r²SCAN gives TaCSi in P3₂12 a mean density of states in a window of roughly ±0.2 eV centred on EF of 0.321 states/eV per atom.
MACE-MPA-0 (machine-learned potential) gives MnS2 in Fd-3m (-0.75% uniaxial strain along [111]) a strain energy of 0.246 meV/atom and a uniaxial stress (+ tensile, − compressive) of -0.563 GPa.
PBE+SOC predicts that an ultrathin sheet of HfSnS₂Se₂ (-1.5% uniaxial strain in its plane, at right angles to a shortest lattice vector) (remark: doubtful) has a WF of 5.81 eV.
WC predicts that Ga₂YB₃N₆ in P3m1 has a calculated Eg (direct) of 1.123 eV.
GGA-PBEsol predicts that Cs₂AgCoF₆ in Fm3̄m has a heat of formation of -2.07 eV atom⁻¹.
LDA+SOC predicts that MnSb in P6₃/mmc has a magnetic moment of 1.30 μB/atom. When it is measured, the saturation moment per atom is 1.75 μB (0 K).
r²SCAN+rVV10 gives LiGaSSe in P3m1 (-2% biaxial strain in the (0001) plane) a mean density of states in a window of roughly ±0.2 eV centred on EF of 0.193 states/eV per atom.
PBE+D3(BJ) gives LiScS₂ in P3m1 (+1% biaxial strain in the (0001) plane) an atomic volume of 20.5 Å³ per atom.
rVV10 predicts that Ge₂Sb₄SeTe₇ in Cm (-1.6% uniaxial strain along [010]) has a strain energy of 1.344 meV/atom and a uniaxial stress (+ tensile, − compressive) of -0.842 GPa.
PET-OMAD-S (machine-learned potential) predicts that SiO2 in Cmcm (+0.5% biaxial strain in the (100) plane) has an atomic volume of 18.7 Å³ per atom. As measured, unstrained SiO2 (P3221) has a volume of 12.58 Å³/atom (298 K, diffraction).
r²SCAN gives NbSi2C3 in P3m1 (-1.2% biaxial strain in the (11-20) plane) an atomic volume of 11.4 Å³ per atom.
WC gives Pd₂Ni₃ in C2/m (spins ferromagnetic) a magnetic moment of 0.56 μB/atom.
optB88-vdW gives SiGe in R3 (remark: doubtful) an elastic modulus C44 of 53.13 GPa, a Poisson's ratio from the Hill-averaged bulk and shear moduli of 0.174, an estimated Vickers hardness (empirical correlation) of 8.070 GPa, a polycrystalline longitudinal sound velocity of 5.720 km/s, a polycrystalline transverse sound velocity of 3.593 km/s and a Debye temperature from elastic wave velocities of 432.4 K.
GGA-PBEsol gives MnCoPt₆ in Pmm2 an atomic volume of 14.3 Å³ per atom.
GGA-PBEsol predicts that Li₂SrTaNbO₇ in I4mm (-1% uniaxial strain along [001]) has a strain energy of 0.414 meV/atom and a uniaxial stress (+ tensile, − compressive) of -0.783 GPa.
MACE-MPA-0 (machine-learned potential) predicts that Ti₆IrCu in Pm3̄ has an atomic volume of 15.4 Å³ per atom.
GFN1-xTB (tight binding) predicts that Cu in Fm-3m (at 9 GPa) has a ΔH relative to the hexagonal close-packed structure of -2.500 meV/atom.
r²SCAN gives MgZnSi₂O₆ in Cm (+1.5% biaxial strain in the (100) plane) a calculated Eg (direct) of 4.153 eV.
GGA-PBEsol gives LuNbMo₄ in F4̄3m a mean density of states in a window of roughly ±0.2 eV centred on EF of 0.516 states/eV per atom.
WC predicts that IrSi in P6₃mc has a mean density of states in a window of roughly ±0.2 eV centred on EF of 0.514 states/eV per atom and a Fermi velocity averaged over the Fermi surface of 5.894 10⁵ m/s.
r²SCAN+rVV10 gives GeInSbS₄ in R3m a calculated Eg (direct) of 0.269 eV.
GGA-PBE gives Ru2GeSi in P4/mmm a mean density of states in a window of roughly ±0.2 eV centred on EF of 0.166 states/eV per atom and a Fermi velocity averaged over the Fermi surface of 8.305 10⁵ m/s.
MACE-MPA-0 (machine-learned potential) gives vacancy-ordered double perovskite Cs₂SnCl₆ in Fm3̄m a polycrystalline longitudinal sound velocity of 2.318 km/s, a polycrystalline transverse sound velocity of 1.375 km/s and a Debye temperature from elastic wave velocities of 139.0 K.
GGA-PBE predicts that InGaAsSb in Pmm2 (at 3 GPa) has an atomic volume of 28.1 Å³ per atom.